First-principles data

At the HSE06, as a correction to r2SCAN+rVV10 level, the (01-12) surface of Cs2PrTe2I [P-3m1] (against: GaAs) (remark: 4f levels left out) shows a HSE06 ionization potential of 4.74 eV and an E<sub>vac</sub> − E<sub>C</sub> (HSE06) of 2.51 eV.

According to r2SCAN+rVV10, rhombohedral PbSnTe<sub>2</sub> [#166] has a calculated E<sub>gap</sub> of 0.5 eV.

According to r2SCAN, Hf2N5ScSrY [P63mc, no. 186] has a V/N of 13 Å^3/atom.

At the PBE0 level, orthorhombic Li<sub>3</sub>TaO<sub>4</sub> [#31] shows a calculated direct band gap of 7.96 eV, a mass density of 4.90 g/cm³ and a decomposition energy ΔE<sub>d</sub> (compound minus competing phases) of 32 meV atom⁻¹. In the lab, Li3TaO4 (alloy, Fm-3m) shows a smallest direct gap of 4.95 eV (diffuse reflectance).

At the r2SCAN level, tetragonal Ce<sub>16</sub>Cu<sub>2</sub>Zr<sub>3</sub>O<sub>40</sub> [#87] shows an E<sub>f</sub> of -3.5 eV/atom.

According to HSE06, triclinic Lu<sub>2</sub>MnRhO<sub>6</sub> [#2] has a calculated direct band gap of 2.37 eV, a mass density of 9.16 g/cm³ and a decomposition energy ΔE<sub>d</sub> (compound minus competing phases) of 38 meV atom⁻¹.

At the r2SCAN+U, at the ground state's structure level, trigonal Sr<sub>3</sub>Ga<sub>3</sub>Ge<sub>2</sub>TaO<sub>14</sub> [#150] shows an estimated energy separation from the Ce³⁺ 5d state to the conduction band minimum of -0.08 eV.

At the G0W0 with spin-orbit coupling level, monoclinic Mg<sub>3</sub>Be<sub>4</sub>Te<sub>7</sub> [#4] shows a calculated E<sub>gap</sub> of 3.6 eV.

According to r2SCAN, orthorhombic CaGd<sub>3</sub>Tb<sub>4</sub>N<sub>8</sub> [#65] has a bulk elastic modulus of 156 GPa.

At the r2SCAN level, rhombohedral Ni<sub>15</sub>Zn<sub>12</sub>Al<sub>2</sub>As<sub>2</sub> [#166] shows a V/N of 12 Å^3/atom.

According to r2SCAN+D4, Sb2Te3 [C2/m] has a shear elastic modulus of 16 GPa and an E of 40 GPa. Experiment gives Sb2Te3 (R-3m) a shear modulus of 18 GPa (polycrystal, 300 K, resonant ultrasound) and a Young's modulus of 45 GPa (polycrystal, 300 K, resonant ultrasound).

According to HSE06, trigonal K<sub>2</sub>Ca<sub>6</sub>As [#164] has a calculated E<sub>gap</sub> of 0.0 eV.

According to r2SCAN, CaY4N4 [P2/m] has an E<sub>f</sub> of -1.6 eV/atom.

According to r2SCAN+rVV10, monoclinic Cs<sub>4</sub>PtSn<sub>9</sub> [#13] has a shear elastic modulus of 3 GPa and an E of 8 GPa.

According to r2SCAN, cubic Ba<sub>2</sub>Ge [#225] has a bulk elastic modulus of 22 GPa.

According to a hydrogen-like model (on r2SCAN+rVV10's band mass), a C<sub>N</sub> center in rhombohedral WSi<sub>2</sub>N<sub>4</sub> [#160] (remark: a hydrogen-like estimate) has a dopant acceptor ionisation energy from the valence-band edge of 0.17 eV and a deepest defect level measured from the nearest band edge of 0.17 eV.